Task: estimate the SevenNet-l3i5 (machine-learned potential) result for rhombohedral Ca3SeO6 (R-3, no. 148) (remark: without LO-TO splitting).
Answer: highest phonon wavenumber at q = 0 (without LO–TO splitting) 678 cm-1

Q: What does rVV10 give for orthorhombic NiOBr (Pmmn, no. 59) (remark: without LO-TO splitting)?
A: The highest phonon wavenumber at q = 0 (without LO–TO splitting) is 608 cm-1.

Measurements on Ba2MgUO6 (Fm-3m) find a highest zone-centre phonon of 753 cm⁻¹ (powder, Raman).
Q: What does PBEsol give for Ba2MgUO6 (Fm-3m) (remark: without LO-TO splitting)?
A: The highest phonon wavenumber at q = 0 (without LO–TO splitting) is 748 cm-1.

Q: What does SG4 give for Cd3Hg3Se5Te (P3m1) (remark: without LO-TO splitting)?
A: The highest phonon wavenumber at q = 0 (without LO–TO splitting) is 188 cm-1.

Task: estimate the LDA result for tetragonal Cu3Bi (I4/mmm, no. 139) (remark: without LO-TO splitting).
Answer: highest phonon wavenumber at q = 0 (without LO–TO splitting) 165 cm-1

Task: estimate the SevenNet-0 (machine-learned potential) result for trigonal PbZn5Te6 (P3m1, no. 156) (remark: without LO-TO splitting).
Answer: highest phonon wavenumber at q = 0 (without LO–TO splitting) 165 cm-1

Q: What does HSE06+D3(BJ) give for C3H6N8O6 (P-1) (remark: without LO-TO splitting)?
A: The highest phonon wavenumber at q = 0 (without LO–TO splitting) is 3647 cm-1.

Task: estimate the PBEsol result for tetragonal Sc2Co4SnGe (P4/nmm, no. 129) (remark: without LO-TO splitting).
Answer: highest phonon wavenumber at q = 0 (without LO–TO splitting) 313 cm-1

Task: estimate the SevenNet-l3i5 (machine-learned potential) result for rhombohedral PtCo3Ga4 (R3, no. 146) (remark: without LO-TO splitting).
Answer: highest phonon wavenumber at q = 0 (without LO–TO splitting) 259 cm-1

Q: What does PBEsol give for trigonal AlGaWO6 (P-31c, no. 163) (remark: without LO-TO splitting)?
A: The highest phonon wavenumber at q = 0 (without LO–TO splitting) is 818 cm-1.

Q: What does rVV10+SOC give for C15 HfMo2 (remark: without LO-TO splitting)?
A: The highest phonon wavenumber at q = 0 (without LO–TO splitting) is 335 cm-1.

Task: estimate the PET-MAD-S 1.6 (machine-learned potential) result for tetragonal MgAu5Hg2 (I4/mmm, no. 139) (remark: without LO-TO splitting).
Answer: highest phonon wavenumber at q = 0 (without LO–TO splitting) 222 cm-1

Q: What does PET-OMAD-S (machine-learned potential) give for trigonal InB2N2P (P3m1, no. 156) (remark: without LO-TO splitting)?
A: The highest phonon wavenumber at q = 0 (without LO–TO splitting) is 1176 cm-1.

Q: What does PET-OMAD-S (machine-learned potential) give for trigonal PbZnSeTe (P3m1, no. 156) (remark: without LO-TO splitting)?
A: The highest phonon wavenumber at q = 0 (without LO–TO splitting) is 201 cm-1.

Task: estimate the PBEsol result for tetragonal CuInBr4 (I-4, no. 82) (remark: doubtful: two programs disagree under PBEsol; without LO-TO splitting).
Answer: highest phonon wavenumber at q = 0 (without LO–TO splitting) 216 cm-1

Task: estimate the PBEsol result for trigonal GaSiO3 (P-31m, no. 162) (remark: without LO-TO splitting).
Answer: highest phonon wavenumber at q = 0 (without LO–TO splitting) 796 cm-1